{"formula": "2H-ZnS", "case": "+1.5% uniaxial strain along [0001]", "xc": "PET-OMat-S+D3(BJ) (machine-learned potential)", "atomic volume [Å³ per atom]": 19.6, "experiment": "unstrained ZnS (P63mc): volume 19.81 Å³/atom (diffraction)"}
{"formula": "Ga2TeSe", "sg": "Fmmm", "case": "+1% biaxial strain in the (001) plane", "xc": "PET-OMAD-S (machine-learned potential)", "atomic volume [Å³ per atom]": 24.8}
{"formula": "MoLi4O4", "sg": "I4/m, No. 87", "xc": "GGA-PBE", "atomic volume [Å³ per atom]": 10.7}
{"formula": "W3Ta", "sg": "Ama2, No. 40", "case": "+1.5% uniaxial strain along [001]", "xc": "PET-OMat-S (machine-learned potential)", "atomic volume [Å³ per atom]": 17.0}
{"formula": "SnMgO2", "sg": "P4mm, No. 99", "xc": "vdW-DF2", "atomic volume [Å³ per atom]": 19.8}
{"formula": "AlAg", "sg": "R-3m, No. 166", "xc": "GGA-PBE", "atomic volume [Å³ per atom]": 17.0, "experiment": "volume 17.18 Å³/atom (diffraction)"}
{"formula": "OsK2F5Br", "sg": "I4mm, No. 107", "xc": "GGA-PBE", "atomic volume [Å³ per atom]": 21.0}
{"formula": "TiVO4", "sg": "P21/c", "xc": "GGA-PBEsol", "atomic volume [Å³ per atom]": 10.0}
{"formula": "Al3P2As", "sg": "P3m1, No. 156", "xc": "GGA-PBE", "atomic volume [Å³ per atom]": 22.0}
{"formula": "Ru3Ta", "sg": "Pm-3m, No. 221", "xc": "r²SCAN", "atomic volume [Å³ per atom]": 14.6}
{"formula": "Ga7Cs", "sg": "R-3m, No. 166", "xc": "LDA", "atomic volume [Å³ per atom]": 21.9, "experiment": "volume 22.97 Å³/atom (diffraction)"}
{"formula": "GaIn4P5", "sg": "Imm2, No. 44", "case": "+3% uniaxial strain along [001]", "xc": "GGA-PBE", "atomic volume [Å³ per atom]": 25.7}
{"formula": "SnSSe", "sg": "C2/m, No. 12", "xc": "PBE+D3(BJ)", "atomic volume [Å³ per atom]": 24.1}
{"formula": "Ru2NbCN2", "sg": "Pm", "xc": "GGA-PBEsol", "atomic volume [Å³ per atom]": 10.7}
{"formula": "GeSi5C6", "sg": "P3m1", "xc": "PET-OMat-S (machine-learned potential)", "atomic volume [Å³ per atom]": 10.8}
{"formula": "CdCl2", "sg": "R-3m", "case": "-1.5% biaxial strain in the (0001) plane", "xc": "LDA", "atomic volume [Å³ per atom]": 23.1, "experiment": "unstrained CdCl2 (R-3m): volume 24.94 Å³/atom (diffraction)"}